When Ba (Im-3m) is measured, the bulk modulus is 9.8 GPa (298 K, compressibility). With GGA-PBE, we obtain for bcc barium a bulk modulus of 9 GPa. With GGA-PBEsol, we obtain for cubic Cs₂PtI₆ (cesium platinum iodide) (Fm-3m, No. 225) a bulk modulus of 11 GPa. Calculations on L12 WCo₃ with optB88-vdW yield a bulk modulus of 278 GPa. Experiment gives Pd (phase not stated) a bulk modulus of 192.4 GPa (single crystal, 180 K, from cubic single-crystal elastic constants). With PW91, we obtain for dhcp palladium (P6₃/mmc, No. 194) (initial symmetry P63/mmc) a bulk modulus of 175 GPa. With GGA-PBEsol, we obtain for monoclinic CoNi₃GeSi₃ (Pm, No. 6) a bulk modulus of 185 GPa. Calculations on tetragonal YSc₂As₃ (P4/mmm, No. 123) with PET-MAD-S 1.6 (machine-learned potential) yield a bulk modulus of 85 GPa. With GGA-PBE, we obtain for tetragonal MgIn₃ (P4/mmm, No. 123) (input structure: Cmmm, No. 65) a bulk modulus of 36 GPa. In the lab, ScN (Fm-3m) shows a bulk modulus of 221 GPa (powder, synchrotron XRD in a diamond anvil cell to 53.9 GPa). With GGA-PBE, we obtain for cubic scandium nitride a bulk modulus of 199 GPa. Calculations on tetragonal TiInN₂ (P4/mmm, No. 123) with PET-OMat-S (machine-learned potential) yield a bulk modulus of 191 GPa. Calculations on NbMoN2 (P-6m2) with SevenNet-0 (machine-learned potential) yield a bulk modulus of 306 GPa. With Stillinger-Weber (force field), we obtain for orthorhombic Cd₅SSe₂Te₂ (Imm2, No. 44) a bulk modulus of 49 GPa. When CdS (P63mc) is measured, the bulk modulus is 59 GPa. Calculations on greenockite (cadmium sulphide) with GGA-PBEsol yield a bulk modulus of 61 GPa. Calculations on InAlP2 (P3m1) with LDA yield a bulk modulus of 79 GPa. In the lab, YAlO3 (Pnma) shows a bulk modulus of 192 GPa (isothermal equation of state from diffraction to 8.8 GPa). With GGA-PBEsol, we obtain for cubic perovskite yttrium orthoaluminate (Pm-3m, No. 221) a bulk modulus of 214 GPa. Calculations on orthorhombic Hf₂TiNbN₄ (Imma, No. 74) (Imma configuration, 62% heteroatomic pairs) with PET-MAD-S 1.6 (machine-learned potential) yield a bulk modulus of 235 GPa. Calculations on tetragonal Cs₂LiGaI₆ (P4/mmm, No. 123) with SevenNet-l3i5 (machine-learned potential) yield a bulk modulus of 14 GPa. Calculations on monoclinic HfWO₅ (Cc, No. 9) with SevenNet-l3i5 (machine-learned potential) yield a bulk modulus of 97 GPa. With GGA-PBEsol, we obtain for CsCl-type MnV a bulk modulus of 264 GPa. Calculations on trigonal ordered MoS₁.₅Se₀.₅ (P3m1, No. 156) with PBE+D3(BJ) yield a bulk modulus of 61 GPa. With GGA-PBEsol, we obtain for rhombohedral ordered Ge₁.₅Si₁.₅N₄ (R-3m, No. 166) a bulk modulus of 267 GPa. With PET-MAD-S 1.6+D3(BJ) (machine-learned potential), we obtain for trigonal Ga₄TeSeS₂ (P3m1, No. 156) a bulk modulus of 31 GPa. Calculations on trigonal Ni₂CoInBi (P3m1, No. 156) with SevenNet-0 (machine-learned potential) (remark: doubtful: it relaxed to a cell whose proportions differ from the given one's by over 8%) yield a bulk modulus of 76 GPa. With PET-MAD-S 1.6 (machine-learned potential), we obtain for tetragonal ordered K₀.₄Na₀.₆I (I4/mmm, No. 139) a bulk modulus of 15 GPa. With MACE-MPA-0 (machine-learned potential), we obtain for trigonal GaAl₂P₂Sb (P3m1, No. 156) a bulk modulus of 74 GPa. Experimentally, PbHfO3 (orthorhombic perovskite, Pbam) has a bulk modulus of 142 GPa. With r²SCAN, we obtain for cubic PbHfO3 (Pm-3m) a bulk modulus of 185 GPa. When VN (Fm-3m) is measured, the bulk modulus is 268 GPa (single crystal, film, Voigt-Reuss-Hill average of measured single-crystal elastic constants). With LDA, we obtain for rock-salt VN (Fm-3m) a bulk modulus of 362 GPa. With SevenNet-l3i5 (machine-learned potential), we obtain for hexagonal Fe₆GaSn (P-6m2, No. 187) a bulk modulus of 130 GPa. In the lab, GaP (zincblende, F-43m) shows a bulk modulus of 88.7 GPa. With MACE-MPA-0 (machine-learned potential), we obtain for rock-salt gallium phosphide a bulk modulus of 92 GPa. With MACE-MPA-0 (machine-learned potential), we obtain for tetragonal HfZr₃Si₄Se₄ (I4mm, No. 107) (remark: doubtful: it relaxed to a cell whose proportions differ from the given one's by over 8%) a bulk modulus of 97 GPa. With LDA, we obtain for orthorhombic ordered W₀.₅Mo₀.₅ (Cmme, No. 67) a bulk modulus of 313 GPa. Calculations on rhombohedral Sc₂InAl₂N₅ (R3m, No. 160) with MACE-MPA-0+D3(BJ) (machine-learned potential) yield a bulk modulus of 221 GPa. As measured, Sr (Fm-3m) has a bulk modulus of 12 GPa. With r²SCAN+D4, we obtain for fcc strontium a bulk modulus of 13 GPa.